Simulation summary

At the PBEsol level, MgPdInSn (P3m1) shows a cell volume per atom of 23 Å^3/atom.

At the HSE06 level, RuCu8 (I4/mmm) (at a pressure of 3 GPa) shows a cell volume per atom of 12 Å^3/atom.

At the r2SCAN+D3(BJ) level, ordered Zr0.5Ti0.5S2Br2 (C2) shows a cell volume per atom of 25 Å^3/atom.

According to LDA, rock-salt tantalum monoxide has a cell volume per atom of 11 Å^3/atom. Experimentally, it has a volume of 10.81 Å³/atom (diffraction).

At the r2SCAN+SOC level, LaCu2GeSi (I4mm) shows a cell volume per atom of 18 Å^3/atom.

According to PBEsol+SOC, cubic aluminum antimonide ((111) in-plane biaxial strain of +1%) has a cell volume per atom of 30 Å^3/atom. When unstrained AlSb (F-43m) is measured, the volume is 28.86 Å³/atom (diffraction).

At the LDA level, AlB4P5 (R3m) shows a cell volume per atom of 13 Å^3/atom.

At the rSCAN level, NaLi2LaSb2 (P-3m1) shows a cell volume per atom of 25 Å^3/atom.

According to BLYP, InAlPSb (P3m1) has a cell volume per atom of 30 Å^3/atom.

According to vdW-DF2, BaCuP (I4_1md) has a cell volume per atom of 26 Å^3/atom.

At the PBEsol level, LiScNiSi (F-43m) shows a cell volume per atom of 13 Å^3/atom.

According to PET-OMat-S (machine-learned potential), TaNb5S6 (P-31m) has a cell volume per atom of 16 Å^3/atom.